Calculations on LiMnCrF6 (P42nm, No. 102) with r2SCAN yield a ρ_calc of 3.70 g/cm³, a decomposition energy ΔEd (compound minus competing phases) of 8 meV atom⁻¹ and an atomization energy per atom of 4.58 eV per atom. As measured, LiMnCrF6 (trigonal, P321) has a density of 3.64 g/cm³ (pycnometry).
With r2SCAN, we obtain for K3Fe2Ge2S8 (P-1, No. 2) a ρ_calc of 2.74 g/cm³, a decomposition energy ΔEd (compound minus competing phases) of 49 meV atom⁻¹, an atomization energy per atom of 3.74 eV per atom and an electronic DOS g(EF) of 0.65 per eV per atom.
With HSE06, we obtain for MgZnO2 (I-42d) a V/N of 11.9 A^3/atom.
Calculations on PrNi3O6 (C2, No. 5) with r2SCAN (remark: 4f moments left out) yield a net magnetic moment μ of 0.00 Bohr magnetons per atom.
Calculations on MgCd3Te4 (R3m) with HSE06 yield a calculated minimum direct band gap of 1.86 eV.
With r²SCAN+U, we obtain for Mn2FeOF5 (Pca21) a V/N of 12.1 A^3/atom.
Calculations on cesium orthovanadate (I-43m, No. 217) with r2SCAN yield a V/N of 24.2 A^3/atom.
Calculations on CaY2O4 (Fd-3m) with PBE yield a ρ_calc of 4.17 g/cm³, a decomposition energy ΔEd (compound minus competing phases) of 37 meV atom⁻¹ and an atomization energy per atom of 6.61 eV per atom.
Calculations on aluminum thiophosphate (P-42c, No. 112) (start: r²SCAN) with G0W0 from r²SCAN yield a lowest direct Eg^QP (G0W0 from r2SCAN) of 5.07 eV and an Eg,dir − Eg (G0W0 on r2SCAN) of 0.35 eV.
With r²SCAN+rVV10, we obtain for HgIrTe2Cl (Pc, No. 7) a V/N of 24.0 A^3/atom.
Calculations on lead fluoride (P63/mmc, No. 194) with r²SCANh yield a V/N of 14.8 A^3/atom. As measured, PbF2 (Fm-3m) has a volume of 17.46 Å³/atom (diffraction).
Calculations on IrOF (Pmn21, No. 31) with DD-r²SCANH with spin-orbit coupling yield a calculated bandgap energy of 1.71 eV.
Calculations on cadmium silicon arsenide (P-4m2, No. 115) with HSE06 yield a calculated minimum direct band gap of 0.25 eV. In the lab, CdSiAs2 (chalcopyrite, I-42d) shows a band gap of 1.6 eV (298 K).
With PBE, we obtain for Ta2Rh5Sn (P4/mmm, No. 123) a ρ_calc of 13.22 g/cm³, a decomposition energy ΔEd (compound minus competing phases) of 134 meV atom⁻¹, an atomization energy per atom of 6.43 eV per atom and an electronic DOS g(EF) of 0.86 per eV per atom.
With PBE, we obtain for BaSeS2 (P-421m, No. 113) a net magnetic moment μ of 0.00 Bohr magnetons per atom.
Calculations on TaMo2B3 (Cmcm, No. 63) with PBE yield an enthalpy of formation of -0.62 eV per atom.
Calculations on Cs2K2Ti3F13 (P4/mmm, No. 123) with r²SCAN+U yield an enthalpy of formation of -3.42 eV per atom.
With r²SCAN+rVV10, we obtain for trirutile-type manganese antimonate an enthalpy of formation of -1.75 eV per atom.
With r2SCAN, we obtain for TiRuSi (P-62m, No. 189) a ρ_calc of 6.91 g/cm³, a decomposition energy ΔEd (compound minus competing phases) of 37 meV atom⁻¹, an atomization energy per atom of 6.10 eV per atom and an electronic DOS g(EF) of 0.57 per eV per atom.
Calculations on CsPbBrCl2 (P4/mmm) with HSE06 yield a calculated bandgap energy of 2.29 eV. Measurements on CsPbBrCl2 (alloy, Pnma) find a band gap of 2.88 eV.
With r²SCAN+U, we obtain for Ge2VO6 (Pmn21) a V/N of 9.5 A^3/atom.
With HSE06, we obtain for TiSi2O6 (C2, No. 5) an enthalpy of formation of -2.99 eV per atom.
Calculations on CsHg2Cl5 (C2/m, No. 12) with HSE06 yield a calculated bandgap energy of 3.57 eV.
Calculations on Cu2MgO4 (Fd-3m) (compare: mixture) with RPBE yield a RPBE equilibrium volume of 11.00 A^3/atom, a formation energy computed using the RPBE functional of -0.865 eV per atom and a maximum local magnetic moment (RPBE) of 0.94 μ_B.
With r²SCAN+U+rVV10, we obtain for TiBrCl2 (Cmcm, No. 63) a ρ_calc of 3.16 g/cm³ and a decomposition energy ΔEd (compound minus competing phases) of 29 meV atom⁻¹.
Calculations on ThPdSn (P63mc) with r2SCAN yield a ρ_calc of 9.90 g/cm³, a decomposition energy ΔEd (compound minus competing phases) of 32 meV atom⁻¹ and an atomization energy per atom of 5.35 eV per atom.
With HSE06, we obtain for Ca2ZnWO6 (R3, No. 146) a net magnetic moment μ of 0.00 Bohr magnetons per atom.
With r²SCAN+U, we obtain for Ba2MnPuO6 (Fm-3m, No. 225) a net magnetic moment μ of 0.70 Bohr magnetons per atom.
With PBE, we obtain for BP3N6 (P-1) an enthalpy of formation of -0.41 eV per atom.
With r2SCAN, we obtain for Na6O2Se (Fm-3m, No. 225) a calculated bandgap energy of 1.01 eV.
With HSE06, we obtain for NaH2BS3O12 (C2, No. 5) a calculated bandgap energy of 8.21 eV.
Calculations on Hf4Sb2O13 (Ima2, No. 46) with r²SCANh yield a calculated bandgap energy of 2.18 eV.